Simulation summary

According to DFT (LDA), Pt2Se3Te (P-3m1) (+2% biaxial strain parallel to (0001), zero out-of-plane strain) has a computed band-gap energy of 0.00 eV.
At the DFT-PBE level, HfLaNO2 (Pmma) (constrained to the LaTiNO2 lattice) shows a computed band-gap energy of 1.33 eV. Measurements on unstrained HfLaNO2 (Pnma) find a band gap of 3.35 eV.
At the DFT (r2SCAN) level, PtMn3N (R-3m) (pressure: 16 GPa) shows a computed band-gap energy of 0.00 eV.
According to HSE03, CsNC (Amm2) has a computed band-gap energy of 5.53 eV.
At the DFT-PBEsol level, a two-dimensional crystal of Ta2NiS4 (constrained to the LiTa2S4 lattice) shows a computed band-gap energy of 0.00 eV.
According to DFT-PBEsol, SnPbSTe (R3m) (remark: doubtful: the gap is so narrow that the bands may be crossed or inverted) has a computed band-gap energy of 0.12 eV.
According to DFT (LDA), InS (P63/mmc) (starting prototype: wurtzite) has a computed band-gap energy of 0.00 eV. As measured, InS (β, orthorhombic, Pnnm) has a band gap of 2.07 eV (indirect).
According to DFT-PBEsol, PdNa2O6 (R-3) has a computed band-gap energy of 0.00 eV.
According to DFT (LDA), SnGe3Te4 (Pm) (+2% isotropic strain within the (001) plane) has a computed band-gap energy of 0.18 eV.
According to LDA+U, TiHfO4 (Pc) (constrained to the HfZrO4 lattice) has a computed band-gap energy of 2.99 eV. When TiHfO4 (orthorhombic, Pbcn) is measured, the optical gap is 3.42 eV (film, annealed, indirect allowed transition, XPS Hf:Ti 0.38:0.62, optical absorption).
According to DFT-PBE, Cd4Zn3SeTe6 (R3m) has a computed band-gap energy of 0.44 eV.
At the HSE06+D3(BJ)-ATM level, TiZrN2O (Cc) (-1% isotropic strain within the (001) plane) shows a computed band-gap energy of 2.78 eV.
According to DFT (r2SCAN), Pb2ZrGeO6 (Amm2) (-3.6% biaxial strain in the (100) plane) has a computed band-gap energy of 2.78 eV.
At the DFT-PBE level, Hf2SrBaO6 (I-42m) shows a computed band-gap energy of 3.98 eV.
At the HSE06@PBE level, TaO2Br (P4/mmm) shows a computed band-gap energy of 3.04 eV.
At the MS2 level, Zr2TiHfO8 (P-1) (+3% biaxial strain parallel to (001), zero out-of-plane strain) shows a computed band-gap energy of 2.66 eV.
According to hybrid DFT (HSE06), CuAu-I AlInAs2 has a computed band-gap energy of 1.39 eV.
At the DFT-PBEsol level, MoTiSr3O7 (I4mm) (+2% isotropic strain within the (100) plane) shows a computed band-gap energy of 0.00 eV.
According to hybrid DFT (HSE06), TiAl2PbO6 (I-42m) (pressure: 10 GPa) has a computed band-gap energy of 1.60 eV.
According to PBE+D3(BJ), NbHf2TaGe4 (Pmmm) (+2.4% isotropic strain within the (001) plane) has a computed band-gap energy of 0.00 eV.
According to DFT-PBE, CoPtCu (P3m1) (-0.8% biaxial strain in the (0001) plane) has a computed band-gap energy of 0.00 eV.
At the PBEsol0 level, Al2Sc2YN5 (Imm2) shows a computed band-gap energy of 2.15 eV.
According to DFT (LDA), B4N3As (P3m1) has a computed band-gap energy of 0.00 eV.
At the HSE06@PBE level, trigonal GeSb4Te7 (+2.4% isotropic strain within the (0001) plane) (remark: doubtful: the step to a band edge, which was taken from another method's bands, may not hold here) shows a computed band-gap energy of 0.20 eV. In the lab, GeSb4Te7 (amorphous) shows an optical gap of 0.5 eV (film, optical transmission).